Calculated properties

Q: What does PBE give for Li2MgCo [P-42m]?
A: The mean atomic volume is 15 Å³/atom.

Task: estimate the PBEsol result for strontianite (SrCO3) [Pnma].
Answer: lowest Γ-point phonon frequency excluding acoustic modes (imaginary reported as negative) 97.84 cm^-1, direction-averaged optical dielectric constant 2.822 and long-wavelength index of refraction (isotropic average) 1.680
Experimentally, it has a refractive index of 1.62 (aragonite type, average over the principal directions).

Q: What does r2SCAN give for HfWSe2Te2 [P2/m]?
A: The mean atomic volume is 26 Å³/atom.

Q: What does rev-vdW-DF2 give for WTiS3Se [P3m1]?
A: The mean atomic volume is 19 Å³/atom.

Q: What does PET-OMat-S (machine-learned potential) give for SnC [P63/mmc] (remark: doubtful: it includes the strain energy of another functional's geometry)?
A: The heat of formation is 1.3 eV atom⁻¹.

Q: What does r2SCAN give for VCuBr2F [P2/m] (remark: doubtful: it includes the strain energy of another functional's geometry)?
A: The heat of formation is -1.3 eV atom⁻¹.

Task: estimate the PBE+U result for CaMn4O7 [C2/c].
Answer: a-axis lattice constant 14.16 Å, b 10.04 Å, cell parameter along the c axis 5.434 Å and β (conventional cell) 111.2 °

Q: What does PBEsol give for WReSe3Te [P3m1] (under 6 GPa pressure)?
A: The DOS within ~0.2 eV of EF is 0.571 states/eV per atom.

Task: estimate the LDA result for WPCl [P-6m2] (at 1 GPa).
Answer: DOS within ~0.2 eV of EF 0.628 states/eV per atom

Task: estimate the revPBE+D3(BJ) result for 1T-SnSe2 [P-3m1] (+0.75% axial strain in the [11-20] direction).
Answer: mean atomic volume 25 Å³/atom
Measurements on unstrained SnSe2 (P-3m1) find a volume of 25.64 Å³/atom (diffraction).

Task: estimate the PET-OMat-S+D3(BJ) (machine-learned potential) result for AlBNAs [P-6m2] (+1% (0001) biaxial strain, out-of-plane dimension fixed).
Answer: E_strain 4.903 meV per atom and half-trace of the in-plane stress tensor (compression negative) 4.984 GPa

Task: estimate the PBE+D3(BJ) result for NbMo3S8 [Imm2] (-2.4% uniaxial strain along [100], other dimensions held).
Answer: calculated E_gap 0.0 eV

Q: What does PET-MAD-S 1.6+D3(BJ) (machine-learned potential) give for α-CsPbI3 [Pm-3m]?
A: The mean atomic volume is 50 Å³/atom.
In the lab, CsPbI3 (Pnma) shows a volume of 44.39 Å³/atom (293 K, diffraction).

Task: estimate the PBE+D3(BJ) result for VMoS2Se2 [P3m1] (+1.5% biaxial strain in the (0001) plane).
Answer: strain perpendicular to the (0001) plane -0.663 %

Q: What does LDA give for NiAs-type CrSb [P63/mmc] (at 10 GPa)?
A: The DOS within ~0.2 eV of EF is 0.743 states/eV per atom, the spin polarization ratio near the Fermi energy is 23.56 % and the max. atomic spin moment ms is 2.053 Bohr magnetons.
Measurements on CrSb (B8_1 (NiAs type), P63/mmc) at ambient pressure find an ordered moment of 2.7 μB (for Cr, given as 2S, below Neel point, neutron diffraction).

Task: estimate the PBE result for ordered ZnS0.5Se0.5 [P-4m2] (biaxial ε∥ = -1%, (001) plane).
Answer: strain perpendicular to the (001) plane 1.155 %

Q: What does PET-OMat-S (machine-learned potential) give for ordered Hf0.5Zr0.5N [P4/mmm] (at the lattice parameters of HfTiN2) (remark: without LO-TO splitting)?
A: The highest Γ-point phonon frequency is 584 cm^-1.

Task: estimate the r2SCAN+rVV10 result for 1T-CrSe2.
Answer: heat of formation -0.6 eV atom⁻¹

Q: What does PET-OMat-S+D3(BJ) (machine-learned potential) give for diamond (C) (biaxial ε∥ = -1.5%, (111) plane)?
A: The mean atomic volume is 5 Å³/atom.
When unstrained C (Fd-3m) is measured, the volume is 5.67 Å³/atom (323 K, diffraction).

Q: What does r2SCAN give for monoclinic HfO2 [P21/c] (biaxial ε∥ = +1.2%, (001) plane)?
A: The d_max from Hf to its first coordination shell is 2.246 Å and the strain perpendicular to the (001) plane is -1.073 %.

Task: estimate the PBE result for ZnTe [P6422].
Answer: Voigt–Reuss–Hill shear modulus 25.59 GPa, E_VRH 65.15 GPa, relative energy vs. the sphalerite-type polymorph 151.3 meV per atom, Hill-averaged Poisson ratio 0.273 and polycrystalline P-wave velocity 3.690 km/s
In experiments on ZnTe (F-43m), the shear modulus is 23.4 GPa, the Young's modulus is 61.1 GPa, the Poisson's ratio is 0.3 and the longitudinal speed of sound is 3.8 km/s (298 K).

Task: estimate the PET-OMat-S (machine-learned potential) result for L12 Fe3Ga [Pm-3m] (+3% uniaxial strain along [001], other dimensions held).
Answer: E_strain 5.166 meV per atom and σ_uniaxial (tensile > 0) 4.569 GPa

Task: estimate the PBE result for Rb6KMnAs4 [Pmn21].
Answer: heat of formation -0.3 eV atom⁻¹

Q: What does rev-vdW-DF2 give for B27 TiSi?
A: The calculated E_gap is 0.0 eV.
Experimentally, it has a band gap of 0 eV (metallic, no gap).

Task: estimate the PBE result for MgIr2Sn [Fm-3m].
Answer: volumetric mass density 13.59 g/cm³, mean NN distance 2.756 Å, a-axis lattice constant 6.365 Å and mean bond length between the Ir site and its 8 nearest neighbours 2.756 Å

Q: What does RPBE give for Cd4Hg4S7Se [Pm] (+1% biaxial strain in the (001) plane, other dimensions held)?
A: The E_strain is 2.041 meV per atom and the half-trace of the in-plane stress tensor (compression negative) is 1.163 GPa.

Q: What does LDA give for NiCu2 [I4/mmm] (remark: without LO-TO splitting)?
A: The highest Γ-point phonon frequency is 271 cm^-1.

Task: estimate the MACE-MPA-0 (machine-learned potential) result for InCuO [P4322] (under 1.5 GPa pressure).
Answer: mean atomic volume 17 Å³/atom

Q: What does PBEsol+D3 give for CdZnSeTe [Pm] (biaxial ε∥ = -1%, (001) plane)?
A: The effective mass of electrons is 0.07 m0.

Task: estimate the SevenNet-l3i5+D3(BJ) (machine-learned potential) result for HfSn2SiO8 [Cmm2] (-1.5% axial strain in the [010] direction).
Answer: E_strain 3.599 meV per atom and σ_uniaxial (tensile > 0) -6.965 GPa

Task: estimate the r2SCAN result for β-Mo2N (+2% (001) biaxial strain, out-of-plane dimension fixed).
Answer: mean NN distance 2.096 Å, minimum distance from N to its nearest neighbors 2.096 Å and d_max from N to its first coordination shell 2.177 Å

Task: estimate the HSE06@PBE result for NaLi3C2O6 [C2/m] (under 4 GPa pressure).
Answer: calculated E_gap 6.4 eV